DFT results

compound; symmetry; system; method; remark; result; experimental value
ordered In0.5Al0.5P0.5As0.5; P3m1; arsenic-site selenium, under +1% of biaxial strain in the (0001) plane (on the ordered crystal's own axes), 25% Se; r2SCAN; -; "calculated widest gap near the Fermi level 1.429 eV; calculated gap between filled and empty levels 0.000 eV"; -
ScSb3Se2Te4; -; sheet; PBE; -; "calculated widest gap near the Fermi level 0.806 eV; calculated gap between filled and empty levels 0.806 eV"; -
ordered Zr0.25Ti0.75O2; C222; neutral vacant titanium site (site 2 of 2), 36-atom cell; r2SCAN; -; "calculated widest gap near the Fermi level 2.182 eV; calculated gap between filled and empty levels 0.025 eV"; -
ordered HfSnSe1.5S2.5; P1; sulfur-site nitrogen (site 1 of 5), 1 in 10; HSE06; -; "calculated widest gap near the Fermi level 0.928 eV; calculated gap between filled and empty levels 0.000 eV"; -
Al2 As1 Ga1 P2; P3m1; aluminum-site lead (next to 3 As and 1 P), 1 in 8; PBE+D3; doubtful: the cell isn't fully relaxed; "calculated widest gap near the Fermi level 0.431 eV; calculated gap between filled and empty levels 0.000 eV"; -
C3 Ge2 Si5; C2; neutral carbon-on-germanium antisite defect, 30-atom cell; LDA; -; "calculated widest gap near the Fermi level 0.512 eV; calculated gap between filled and empty levels 0.512 eV"; -
ordered Sc0.5In0.5N; P3m1; neutral vacant indium site, under -2% of biaxial strain in the (0001) plane, 36-atom cell; HSEsol; -; "calculated widest gap near the Fermi level 0.695 eV; calculated gap between filled and empty levels 0.672 eV; net spin moment of the cell 3 μB; largest spin moment on one atom 0.641 μB"; -
GeO2; C2/m; V substituting for Ge (5-fold site), 1 in 12; PBE; -; "calculated widest gap near the Fermi level 1.650 eV; calculated gap between filled and empty levels 0.000 eV"; undoped GeO2 (rutile, P42/mnm): band gap 4.6 eV (single crystal, spectroscopic ellipsometry)
In2ScGaO6; R3; neutral Sc vacancy, 40-atom cell; r2SCAN; -; "calculated widest gap near the Fermi level 2.510 eV; calculated gap between filled and empty levels 0.000 eV"; -
Br2 I4 Pb2 Sn1; P3m1; -; HSE06@PBE; -; "calculated widest gap near the Fermi level 2.679 eV; calculated gap between filled and empty levels 2.679 eV"; -
tetragonal bismuth oxide iodide; P4/nmm; bismuth-site tin, 1 in 8; PBE+D3(BJ); -; "calculated widest gap near the Fermi level 0.847 eV; calculated gap between filled and empty levels 0.000 eV"; undoped BiOI (P4/nmm): band gap 1.77 eV
InAl2N3; P3m1; neutral Al vacancy (site 4 of 4), 48-atom cell; WC; doubtful: the moment doesn't fit the electron count, so bands are partly filled on this k-mesh; "calculated widest gap near the Fermi level 0.397 eV; calculated gap between filled and empty levels 0.000 eV"; -
ordered Al0.5InGa0.5O3; P-6m2; neutral vacant indium site, 40-atom cell; optB88-vdW; -; "calculated widest gap near the Fermi level 1.592 eV; calculated gap between filled and empty levels 0.000 eV"; -
Ge3Si3N8; C2; Al substituting for Si (site 2 of 2), 1 in 6; HSE06+D3(BJ); -; "calculated widest gap near the Fermi level 4.030 eV; calculated gap between filled and empty levels 0.000 eV; net spin moment of the cell 1 μB; largest spin moment on one atom 0.116 μB"; -
InGaSe2; -; sheet; TPSS; -; "calculated widest gap near the Fermi level 1.665 eV; calculated gap between filled and empty levels 1.665 eV"; -
ZnSnO3; R32; neutral Li interstitial, 40-atom cell; PBEsol; -; "calculated widest gap near the Fermi level 1.067 eV; calculated gap between filled and empty levels 0.000 eV"; ZnSnO3 (phase not stated): band gap 3.5 eV (1e+20 carriers per cm³)